triclinic C10H7F2N3O [#2] was studied in PBEsol+D3 (remark: doubtful), where its orientationally averaged effective hole mass (harmonic average) equals 7.944 mₑ.

orthorhombic LaAuO2 [#58] (+1% (010) biaxial strain) was studied in DFT-PBEsol, where its E_strain equals 1.619 meV/atom and its direction-averaged in-plane stress σip (positive for tension) equals 1.602 GPa.

Within rVV10, monoclinic C10H12N2 [#14] is found to have an average volume per atom of 8.5 Å³ per atom. Experimentally, C10H12N2 (P21/c) has a volume of 9.28 Å³/atom (298 K, diffraction).

Within PET-OMat-S (machine-learned potential), Ru4Ni5Pt [Amm2] is found to have a bulk elastic modulus of 235 GPa.

Within PET-OMat-S (machine-learned potential), CrCu3 [Pm-3m] (on the lattice of CrIr3) is found to have a Voigt–Reuss–Hill shear modulus of 29.06 GPa, a Young's modulus E in the Hill approximation of 77.47 GPa, an elastic stiffness coefficient c11 of 96.65 GPa, an elastic stiffness coefficient c12 of 67.58 GPa, an elastic stiffness coefficient c44 of 46.07 GPa and a ν (Hill average) of 0.333.

Within rev-vdW-DF2, ScHSSe [Cmc21] (+3% biaxial strain in the (010) plane, other dimensions held) is found to have an onset energy of strong light absorption (abs. coeff. 10/μm) of 2.100 eV, an optical reflectivity at a wavelength of 589 nm of 28.60 %, a RI at 589 nm of 3.222, an extinction coefficient k at 589 nm of 0.473, a RI at 193 nm of 1.812 and an extinction coefficient k at 193 nm of 1.327.

Within DFT-HSE06, orthorhombic Cd4Co [#72] is found to have a D(E) averaged from about 0.2 eV below to about 0.2 eV above EF of 0.378 states/eV per atom, a spin polarization near EF of -28.86 % and a largest atomic spin magnetic moment of 1.657 μ_B.

Within DFT-r2SCAN, cubic Cr7Ni [#229] (remark: doubtful) is found to have a total magnetic moment per atom of 0.52 μ_B/atom.

Within vdW-DF-C09, CrMn2Pt [Fm-3m] (remark: doubtful) is found to have a D(E) averaged from about 0.2 eV below to about 0.2 eV above EF of 0.976 states/eV per atom, a ⟨vF⟩ of 3.411 10⁵ m/s, a spin polarization near EF of -21.88 % and a largest atomic spin magnetic moment of 3.755 μ_B.

Ru2CoNi2Al3 [R3m] was studied in DFT-PBEsol, where its formation enthalpy equals -0.44 eV per atom.

Within DFT-r2SCAN, monoclinic Al5Ga3P4As4 [#8] is found to have an average volume per atom of 22.1 Å³ per atom.

Within SevenNet-l3i5 (machine-learned potential), Ru4Ni5 [I4/mmm] is found to have an average volume per atom of 12.3 Å³ per atom.

trigonal Ti3VC2P2 [#156] was studied in r2SCAN+rVV10, where its calculated band-gap energy equals 0.00 eV.

Within RPA@r2SCAN, orthorhombic V2CuGa [#40] is found to have a formation enthalpy of -0.01 eV per atom.

Within WC, rhombohedral Sc2BiS [#166] is found to have a D(E) averaged from about 0.2 eV below to about 0.2 eV above EF of 0.541 states/eV per atom and a ⟨vF⟩ of 4.260 10⁵ m/s.

Within DFT-PBEsol, rhombohedral Zr5Si4 [#166] (+0.75% (0001) biaxial strain) is found to have a D(E) averaged from about 0.2 eV below to about 0.2 eV above EF of 0.358 states/eV per atom and a direction-averaged in-plane stress σip (positive for tension) of 0.651 GPa.